First-principles data

According to LDA, the (100) surface plane of ordered Hf$_{0.5}$Zr$_{0.5}$Si$_2$ (No. 51) (7.3 Å film) has a work function of 4.5 eV. According to optB88-vdW, the (0001) surface plane of Ag$_2$Li (No. 164) (13.7 Å film) has a work function of 4.3 eV. According to PBE+D3(BJ), a Nb dopant on a Mo site in MoTaS$_4$ (No. 187) (1 in 4) (remark: doubtful) has a density of states within about 0.4 eV of the Fermi level of 0.449 states/eV per atom. At the r2SCAN level, the (001) surface plane of open-framework Si (Si24) (12.7 Å film, hydrogen-capped) shows a theoretical band gap of 0.8 eV. Measurements on bulk Si (Cmcm) find a band gap of 1.29 eV (powder, optical absorption edge). According to r2SCAN, the (11$\bar{2}$0) surface plane of ordered Ga$_{0.5}$Al$_{0.5}$As$_{0.5}$Sb$_{0.5}$ (No. 160) (4.2 Å film) (remark: doubtful: it includes the strain energy of another functional's geometry) has a surface energy of 0.5 J/m2. At the PBE level, Cd8Se4Te3S (R3m) shows a formation energy of -0.5 eV/atom. According to PET-OMat-S+D3(BJ) (machine-learned potential), a neutral Ge-site vacancy (site 3 of 5) in ordered Si$_{0.5}$Ge$_{2.5}$N$_4$ (No. 9) (28-atom cell, from the pure elements) has a formation energy of 9.2 eV. At the PBE level, the (001) surface plane of rock-salt HfC (No. 225) (11.4 Å film) shows a theoretical band gap of 0.0 eV. According to LDA, Rb$_3$Cs$_3$Cl$_3$IBr$_2$ (No. 35) has a mean electron effective mass of 0.29 m_e. According to r2SCAN, a neutral Al-site vacancy (next to 1 As and 3 Bi) in GaAl$_3$As$_3$Bi (No. 160) (32-atom cell) (remark: doubtful: the moment doesn't fit the electron count, so bands are partly filled on this k-mesh) has a net spin moment of the cell of 1.101 μB and a largest spin moment on one atom of 0.136 μB. According to PBEsol, the (11$\bar{2}$0) surface plane of SnPb$_4$Se$_4$Te (No. 160) (4.3 Å film) has an ionization energy of 4.7 eV. According to LDA, a freestanding sheet of Sn$_4$VS$_{10}$ (No. 12) (2 layers) has a net magnetic moment of 0.1 μB/atom. At the PBE+D3(BJ) level, a sheet of Hf3ZrS8 (C2/m) (1 layer) shows a theoretical band gap of 1.2 eV. At the PBE level, the (010) surface plane of ordered Sr$_{0.6}$Ca$_{0.4}$O (No. 12) (5.2 Å film) shows an ionization energy of 2.3 eV. According to rev-vdW-DF2, a P dopant on a Se site in SnPbSSe (No. 156) (1 in 9) has a lattice constant a of 4.088 Å, a lattice constant c of 7.573 Å, a mean distance from the doped site to its 3 nearest neighbours of 2.729 Å and a change in volume per atom of -2.063 %. According to r2SCAN+rVV10, the (11$\bar{2}$0) surface plane of Zr$_2$Hf$_2$C$_3$N (No. 166) (6.5 Å film) (remark: doubtful: it includes the strain energy of another functional's geometry) has a surface energy of 3.7 J/m2. According to PBE+D3(BJ), a sheet of Sn3ZnO4 (Pmm2) (2 layers) (remark: doubtful) has an ionization energy of 4.6 eV. According to r2SCAN, a neutral Li-on-Sr antisite in Sr$_3$LiSbO$_6$ (No. 167) (44-atom cell, from the pure elements) (remark: doubtful: it includes the strain energy of another functional's geometry) has a formation energy of 4.9 eV. According to rSCAN, PtSnSe$_4$ (No. 164) has a density of states within about 0.4 eV of the Fermi level of 0.162 states/eV per atom. At the r2SCAN level, a Cd dopant on an Al site in ordered In$_{0.5}$Al$_{0.5}$As (No. 164) (1 in 9) shows a density of states within about 0.4 eV of the Fermi level of 0.361 states/eV per atom. At the vdW-DF-cx level, the (0001) surface of TaGe2 (P6222) (9.1 Å film) shows a work function of 4.5 eV. According to r2SCAN, a Cl dopant on a S site in ordered HfS$_{0.5}$SeTe$_{0.5}$ (No. 156) (25% Cl) (remark: doubtful) has a density of states within about 0.4 eV of the Fermi level of 0.233 states/eV per atom. According to PBE, a freestanding sheet of Mo$_3$Te$_2$Se$_4$ has a mean distance to the nearest neighbour of 2.587 Å, a height between the outermost atoms of 3.779 Å, a lattice constant a of 5.873 Å, a mean distance from Te to its 3 nearest neighbours of 2.732 Å and a mean distance from Se to its 3 nearest neighbours of 2.546 Å. At the PBEsol level, SnSi2 (F222) (under +1.6% of biaxial strain in the (110) plane) shows a theoretical gap between filled and empty levels of 0.130 eV and a theoretical widest gap near the Fermi level of 0.228 eV.